Simulation summary

| Formula | Symmetry | System | expt. | Method | Remark | Result |
|---|---|---|---|---|---|---|
| CrAlB3 | Cm, no. 8 | (010) facet, 4.4 Å slab | - | DFT-LDA | doubtful | density of states within about 0.2 eV of the Fermi level 0.528 states/eV per atom |
| ordered W0.5Mo0.5Si2 | P4/mmm, no. 123 | - | - | optB88-vdW | - | density of states within about 0.2 eV of the Fermi level 0.083 states/eV per atom |
| Re2C | P63/mmc | (10-10) surface, 7.4 Å film | - | DFT (PBEsol) | - | density of states within about 0.2 eV of the Fermi level 0.594 states/eV per atom |
| NbWO4 | Cmmm, no. 65 | (100) facet, 14.1 Å slab | - | DFT (PBE) | - | density of states within about 0.2 eV of the Fermi level 0.536 states/eV per atom |
| HfPtGe2 | Pmn21, no. 31 | (010) facet, 11.5 Å slab | - | DFT-LDA | - | density of states within about 0.2 eV of the Fermi level 0.532 states/eV per atom |
| MnP-type PtSi | - | (100) facet, 11.2 Å slab | - | DFT-LDA | - | density of states within about 0.2 eV of the Fermi level 0.282 states/eV per atom |
| PdPtF6 | R-3, no. 148 | (11-20) facet, 13.2 Å slab | - | DFT (PBE) | - | density of states within about 0.2 eV of the Fermi level 0.811 states/eV per atom |
| RuC2 | Pmmn | - | - | r²SCAN+rVV10 | - | density of states within about 0.2 eV of the Fermi level 0.613 states/eV per atom |
| Zr3N2 | R-3c, no. 167 | (0001) facet, 7.8 Å slab | - | r2SCAN meta-GGA | doubtful | density of states within about 0.2 eV of the Fermi level 0.442 states/eV per atom |
| L12 Fe3Pt | Pm-3m | (111) surface, 8.6 Å film | - | DFT (PBE) | - | density of states within about 0.2 eV of the Fermi level 1.197 states/eV per atom; spin polarisation near the Fermi level -77.98 %; largest spin moment on one atom 2.905 μB |
| CeFeSi | - | (100) thin film, ca. 8 Å thick, in the ordered crystal's own setting, outermost Si sites occupied by Sn | - | DFT (PBE) | doubtful: the average over energy may be far from the value at the Fermi level itself, and can even change the other way | density of states within about 0.2 eV of the Fermi level 1.205 states/eV per atom |
| ThSb2 | P4/nmm, no. 129 | (100) facet, 6.5 Å slab | - | r²SCAN+rVV10 | - | density of states within about 0.2 eV of the Fermi level 0.790 states/eV per atom |
| ZrN | - | (10-10) thin film, roughly 11 Å in thickness, outermost N sites occupied by C | - | DFT (PBEsol) | doubtful | density of states within about 0.2 eV of the Fermi level 0.427 states/eV per atom |
| ε-TaN | P-62m, no. 189 | (10-10) facet, 12.1 Å slab | - | DFT (PBE) | - | density of states within about 0.2 eV of the Fermi level 0.354 states/eV per atom |
| In | I4/mmm, no. 139 | (101) facet, 12.9 Å slab | - | PBEsol+D3(BJ)+SOC | - | density of states within about 0.2 eV of the Fermi level 0.492 states/eV per atom |
| W2MoN3 | P-6m2, no. 187 | (11-20) facet, 5.7 Å slab | - | r2SCAN meta-GGA | - | density of states within about 0.2 eV of the Fermi level 0.296 states/eV per atom |
| CaCd3 | Pm-3m | (111) surface, 5.3 Å film | - | r2SCAN meta-GGA | doubtful | density of states within about 0.2 eV of the Fermi level 0.533 states/eV per atom |
| ordered WGe0.5Si1.5 | Cmmm, no. 65 | (010) facet, 11.9 Å slab | - | DFT (PBE) | - | density of states within about 0.2 eV of the Fermi level 0.460 states/eV per atom |
| LiZn3 | P63/mmc, no. 194 | - | - | PBEsol+D3(BJ) | - | density of states within about 0.2 eV of the Fermi level 0.246 states/eV per atom |
| InAuNiSn | P3m1, no. 156 | (11-20) facet, 8.3 Å slab | - | DFT (PBEsol) | - | density of states within about 0.2 eV of the Fermi level 0.578 states/eV per atom |
| Sr2Pt2Cd | Immm, no. 71 | - | - | DFT (PBE) | - | density of states within about 0.2 eV of the Fermi level 0.440 states/eV per atom |
| Rh | - | (111) thin film, roughly 11 Å in thickness, outermost Rh sites occupied by Cu | - | PW91 | - | density of states within about 0.2 eV of the Fermi level 1.130 states/eV per atom |
| MnGe | P213 | - | ordered moment 1.83 μB (B20 cubic, for Mn, 10 K, neutron powder diffraction) | DFT-LDA | - | density of states within about 0.2 eV of the Fermi level 0.851 states/eV per atom; spin polarisation near the Fermi level -27.78 %; largest spin moment on one atom 0.982 μB |
| Re3Ni | P63/mmc, no. 194 | - | - | PW91 | - | density of states within about 0.2 eV of the Fermi level 0.416 states/eV per atom |
| B19 WIr | Pmma, no. 51 | (100) facet, 11.1 Å slab | - | DFT-LDA | - | density of states within about 0.2 eV of the Fermi level 0.724 states/eV per atom |
| rock-salt TaC | Fm-3m, no. 225 | (110) facet, 6.3 Å slab | - | DFT (PBEsol) | - | density of states within about 0.2 eV of the Fermi level 0.400 states/eV per atom |
| HfZrSi2 | P21/m | (100) surface, 10.6 Å film | - | r2SCAN meta-GGA | - | density of states within about 0.2 eV of the Fermi level 0.475 states/eV per atom |
| HfZr2VSe8 | C2/m | sheet, 2 layers | - | DFT-LDA | - | density of states within about 0.2 eV of the Fermi level 0.429 states/eV per atom; spin polarisation near the Fermi level 80.80 %; largest spin moment on one atom 1.193 μB |
| NbSe2 | R-3m, no. 166 | freestanding sheet, 4L | - | DFT-LDA | - | density of states within about 0.2 eV of the Fermi level 0.582 states/eV per atom |
| Hf2S | P63/mmc, no. 194 | - | - | DFT (PBE) | - | density of states within about 0.2 eV of the Fermi level 0.406 states/eV per atom |
| CoNiAl2 | P21 | (001) surface, 9.1 Å film | - | r2SCAN meta-GGA | - | density of states within about 0.2 eV of the Fermi level 0.580 states/eV per atom |
| Cs | P63/mmc | (0001) surface, 4.4 Å film | - | DFT (PBEsol) | - | density of states within about 0.2 eV of the Fermi level 1.103 states/eV per atom |